DFT results

Cd3MgTe4 in Amm2, no. 38
functional: PET-OMat-S (machine-learned potential)
average κ_L at 300 K: 4.505 W/m-K
Tr(κ_L)/3 at 300 K with zero isotopic mass variance: 4.573 W/m-K

HgMgTe2 in P-4m2, no. 115
functional: r²SCAN
remark: doubtful: two programs disagree under PBEsol
average κ_L at 300 K: 1.579 W/m-K
Tr(κ_L)/3 at 300 K with zero isotopic mass variance: 1.595 W/m-K

wurtzite ZnTe
functional: GGA-PBEsol
average κ_L at 300 K: 18.21 W/m-K
lattice thermal conductivity perpendicular to the c axis at 300 K: 17.95 W/m-K
Tr(κ_L)/3 at 300 K with zero isotopic mass variance: 18.88 W/m-K
observed: ZnTe (F-43m): thermal conductivity 18 W/(m K) (300 K), thermal conductivity 0.18 W/(cm K), or 18 W/(m K) (300 K, lattice part)

LuNaTe2 in P-3m1, no. 164
functional: r²SCAN
average κ_L at 300 K: 2.292 W/m-K
lattice thermal conductivity perpendicular to the c axis at 300 K: 2.836 W/m-K
c-axis lattice thermal conductivity at 300 K: 1.204 W/m-K
Tr(κ_L)/3 at 300 K with zero isotopic mass variance: 2.314 W/m-K

AsNO in P32, no. 145
functional: PET-OMat-S+D3(BJ) (machine-learned potential)
average κ_L at 300 K: 10.85 W/m-K
lattice thermal conductivity perpendicular to the c axis at 300 K: 8.643 W/m-K
c-axis lattice thermal conductivity at 300 K: 15.26 W/m-K
Tr(κ_L)/3 at 300 K with zero isotopic mass variance: 10.86 W/m-K

strontiofluorite (SrF2), initial structure: Pnma
functional: PET-OMat-S (machine-learned potential)
remark: doubtful: a label or description may not fit the structure that was computed
average κ_L at 300 K: 6.351 W/m-K
Tr(κ_L)/3 at 300 K with zero isotopic mass variance: 6.358 W/m-K
observed: thermal conductivity 8 W/(m K) (single crystal)

sphalerite ZnSe, +1% axial strain in the [110] direction
functional: r²SCAN
average κ_L at 300 K: 18.18 W/m-K
Tr(κ_L)/3 at 300 K with zero isotopic mass variance: 19.32 W/m-K
observed: unstrained ZnSe (cubic, F-43m): thermal conductivity 18 W/(m K) (single crystal)

Al4GaN5 in I4/m, no. 87, at 4 GPa
functional: PET-OMat-S+D3(BJ) (machine-learned potential)
average κ_L at 300 K: 31.61 W/m-K
lattice thermal conductivity perpendicular to the c axis at 300 K: 29.54 W/m-K
c-axis lattice thermal conductivity at 300 K: 35.77 W/m-K
Tr(κ_L)/3 at 300 K with zero isotopic mass variance: 31.86 W/m-K

HgTe in F-43m, no. 216
functional: GGA-PBEsol
remark: doubtful
average κ_L at 300 K: 2.189 W/m-K
Tr(κ_L)/3 at 300 K with zero isotopic mass variance: 2.199 W/m-K
observed: thermal conductivity 0.02 W/(cm K)

Hf2SnSiO8 in Cmmm, no. 65
functional: GGA-PBEsol
remark: doubtful: two programs disagree under PBEsol
average κ_L at 300 K: 16.83 W/m-K
Tr(κ_L)/3 at 300 K with zero isotopic mass variance: 17.00 W/m-K

Al2InP3 in I-4m2, no. 119, +3% axial strain in the [001] direction
functional: PET-OMat-S (machine-learned potential)
average κ_L at 300 K: 28.98 W/m-K
lattice thermal conductivity perpendicular to the c axis at 300 K: 33.96 W/m-K
Tr(κ_L)/3 at 300 K with zero isotopic mass variance: 29.04 W/m-K

rock-salt AlN
functional: PET-OMAD-S+D3(BJ) (machine-learned potential)
average κ_L at 300 K: 77.64 W/m-K
Tr(κ_L)/3 at 300 K with zero isotopic mass variance: 77.72 W/m-K
observed: AlN (wurtzite, P63mc): thermal conductivity 180 W/(m K) (ceramic)

NbLiO2 in R3m, no. 160
functional: r²SCAN
average κ_L at 300 K: 22.34 W/m-K
lattice thermal conductivity perpendicular to the c axis at 300 K: 30.00 W/m-K
c-axis lattice thermal conductivity at 300 K: 7.042 W/m-K
Tr(κ_L)/3 at 300 K with zero isotopic mass variance: 22.61 W/m-K

YLaO3 in P-3m1, no. 164, (2+2) SL
functional: GGA-PBEsol
average κ_L at 300 K: 3.037 W/m-K
lattice thermal conductivity perpendicular to the c axis at 300 K: 3.102 W/m-K
c-axis lattice thermal conductivity at 300 K: 2.909 W/m-K
Tr(κ_L)/3 at 300 K with zero isotopic mass variance: 3.038 W/m-K

spinel In2MgO4
functional: PET-MAD-S 1.6 (machine-learned potential)
average κ_L at 300 K: 24.60 W/m-K
Tr(κ_L)/3 at 300 K with zero isotopic mass variance: 24.70 W/m-K

kesterite SnZnCu2Se4 in I-4, no. 82, -3% axial strain in the [001] direction
functional: PET-OMAD-S (machine-learned potential)
average κ_L at 300 K: 6.097 W/m-K
lattice thermal conductivity perpendicular to the c axis at 300 K: 6.161 W/m-K
c-axis lattice thermal conductivity at 300 K: 5.968 W/m-K
Tr(κ_L)/3 at 300 K with zero isotopic mass variance: 6.173 W/m-K
observed: unstrained SnZnCu2Se4 (I-4): thermal conductivity 3.2 W/(m K)

15R-ZnS
functional: PET-MAD-S 1.6 (machine-learned potential)
remark: doubtful: a label or description may not fit the structure that was computed
average κ_L at 300 K: 34.02 W/m-K
lattice thermal conductivity perpendicular to the c axis at 300 K: 35.64 W/m-K
c-axis lattice thermal conductivity at 300 K: 30.79 W/m-K
Tr(κ_L)/3 at 300 K with zero isotopic mass variance: 37.86 W/m-K
observed: ZnS (phase not stated): thermal conductivity 27 W/(m K) (grade ZnS(m)), thermal conductivity 0.27 W/(cm K) (300 K, pulse method); ZnS (wurtzite, P63mc): thermal conductivity 27 W/(m K) (in the basal plane)

TiSi2C3 in P63mc, no. 186, +3% axial strain in the [0001] direction
functional: PET-MAD-S 1.6 (machine-learned potential)
average κ_L at 300 K: 140.9 W/m-K
lattice thermal conductivity perpendicular to the c axis at 300 K: 175.9 W/m-K
c-axis lattice thermal conductivity at 300 K: 70.93 W/m-K
Tr(κ_L)/3 at 300 K with zero isotopic mass variance: 158.8 W/m-K

MgCa7Si4 in P-43m, no. 215
functional: GGA-PBEsol
average κ_L at 300 K: 3.332 W/m-K
Tr(κ_L)/3 at 300 K with zero isotopic mass variance: 3.368 W/m-K

Al3GaP2As2 in Pmm2, no. 25
functional: PET-OMat-S (machine-learned potential)
average κ_L at 300 K: 31.78 W/m-K
Tr(κ_L)/3 at 300 K with zero isotopic mass variance: 32.09 W/m-K

AlNaTe2 in P-3m1, no. 164
functional: r²SCAN
average κ_L at 300 K: 2.274 W/m-K
lattice thermal conductivity perpendicular to the c axis at 300 K: 2.816 W/m-K
c-axis lattice thermal conductivity at 300 K: 1.189 W/m-K
Tr(κ_L)/3 at 300 K with zero isotopic mass variance: 2.298 W/m-K

MgHg3S4 in P-43m, no. 215
functional: r²SCAN
remark: doubtful: two programs disagree under PBEsol
average κ_L at 300 K: 0.700 W/m-K
Tr(κ_L)/3 at 300 K with zero isotopic mass variance: 0.699 W/m-K

wulfenite (PbMoO4) in I41/a
functional: PET-MAD-S 1.6 (machine-learned potential)
average κ_L at 300 K: 1.224 W/m-K
lattice thermal conductivity perpendicular to the c axis at 300 K: 1.306 W/m-K
c-axis lattice thermal conductivity at 300 K: 1.060 W/m-K
Tr(κ_L)/3 at 300 K with zero isotopic mass variance: 1.228 W/m-K
observed: thermal conductivity 1.5 W/(m K) (same along a and c), thermal conductivity 1.5 W/(m K) (295 K, quoted from Pinnow et al.), thermal conductivity 1.5 W/(m K) (along c)

PbSb2O6-type SrSb2O6 in P-31m
functional: PET-OMat-S+D3(BJ) (machine-learned potential)
average κ_L at 300 K: 9.525 W/m-K
lattice thermal conductivity perpendicular to the c axis at 300 K: 11.79 W/m-K
c-axis lattice thermal conductivity at 300 K: 4.990 W/m-K
Tr(κ_L)/3 at 300 K with zero isotopic mass variance: 9.576 W/m-K